At the HSE12 level, MgSr₄Se₅ [R-3m] shows a calculated band gap of 3.31 eV.
According to HISS, Ga₄N₃P [Cm] has a calculated band gap of 1.14 eV.
At the DFT-PBEsol level, Ir₃Ru₃MoW [Amm2] shows a calculated band gap of 0.00 eV.
At the hybrid DFT (HSE06) level, Pt2P3N [P21] (-1.5% uniaxial strain along [010]) shows a calculated band gap of 0.74 eV.
According to r2SCAN+SOC, CuRu₅ [P-62m] (on the lattice of Ru5Pt) has a calculated band gap of 0.00 eV.
At the hybrid DFT (HSE06) level, AuScO [P4/nmm] shows a calculated band gap of 0.00 eV.
At the mBEEF level, ordered PbS₀.₄Se₀.₆ [I4/mmm] shows a calculated band gap of 0.77 eV.
At the DFT (r2SCAN) level, CaWO4 [P2/c] shows a calculated band gap of 3.86 eV.
At the hybrid DFT (HSE06) level, AlTl₄AgSe₈ [P-42m] (on the lattice of AgIn4AlSe8) shows a calculated band gap of 0.73 eV.
At the mTASK level, CdZn₃O₂SeS [P1] shows a calculated band gap of 2.09 eV.
According to HSE06+D3(BJ), ordered ReS₀.₅Se₀.₅Te [P3m1] has a calculated band gap of 0.00 eV.
At the r2SCAN+D3(BJ)-ATM level, ZnBa₂O₃ [Pnma] (on the lattice of Sr2ZnO3) shows a calculated band gap of 3.03 eV.
According to DFT-PBEsol, Sc₂O₂S [P-3m1] (+1.5% biaxial strain in the (0001) plane) has a calculated band gap of 2.03 eV.
According to hybrid DFT (HSE06), Ag2CdSiS4 [Pmn21] (+2.4% shear strain between [010] and [100]) has a calculated band gap of 2.21 eV. In the lab, unstrained Ag2CdSiS4 (Pmn21) shows a band gap of 2.56 eV (powder, diffuse reflectance).
At the vdW-DF-cx level, ordered In₀.₇₅Al₀.₂₅Sb₀.₅As₀.₅ [C2] (at 1.5 GPa) shows a calculated band gap of 0.23 eV.
At the DFT-PBEsol level, Zr₂Si [I4/mcm] (on the lattice of Zr2Ge) shows a calculated band gap of 0.00 eV. Experimentally, unstrained Zr2Si (tetragonal, I4/mcm) has a band gap of 0 eV (metallic, no gap).
According to HSEsol, AlRbSbH [P3m1] has a calculated band gap of 2.32 eV.
According to DFT (LDA), TlLi₂AsI₆ [R-3] has a calculated band gap of 1.54 eV.
According to hybrid DFT (HSE06), ordered AgAlSe₁.₅Te₀.₅ [C2] (-3% biaxial strain in the (001) plane) has a calculated band gap of 2.29 eV.
According to hybrid DFT (HSE06), ordered BaMg₀.₅Cd₁.₅Ge₂ [C222] (-0.5% biaxial strain in the (001) plane) has a calculated band gap of 0.00 eV.
At the HSEsol level, Ga₂CS [I-42d] (-3.6% biaxial strain in the (100) plane, other dimensions held) shows a calculated band gap of 2.18 eV.
At the HISS level, BiYCd₂O₆ [R3] shows a calculated band gap of 3.73 eV.
According to WC, Al₃CuFe₂ [P4/mmm] (-0.75% uniaxial strain along [110]) has a calculated band gap of 0.00 eV.
According to PBEsol+DMFT, V₂CuO₆ [P-1] has a calculated band gap of 2.17 eV.
At the HISS+SOC level, Ag2Te2S [C2/m] shows a calculated band gap of 0.00 eV.
According to hybrid DFT (HSE06), GaGeP [P3m1] has a calculated band gap of 1.43 eV.
At the DFT (LDA) level, AlZnZr₂ [Pmmm] shows a calculated band gap of 0.00 eV.
According to HISS, ordered Ga₀.₂₅Al₀.₇₅P₀.₇₅Sb₀.₂₅ [Cm] (-1% uniaxial strain along [010]) has a calculated band gap of 1.33 eV.
At the hybrid DFT (HSE06) level, GaAlBSb3 [Imm2] shows a calculated band gap of 0.59 eV.
At the DFT (r2SCAN) level, ordered Hf₀.₅Ti₀.₅NiW [Imm2] shows a calculated band gap of 0.00 eV.
At the DFT (r2SCAN) level, ordered Ga₀.₅Al₀.₅N [R-3m] (+4.5% shear strain between [0001] and [1-100]) shows a calculated band gap of 2.69 eV.
At the evGW0@PBEsol level, RbBa2TaO5 [Immm] (-0.8% biaxial strain in the (010) plane) shows a calculated band gap of 4.95 eV.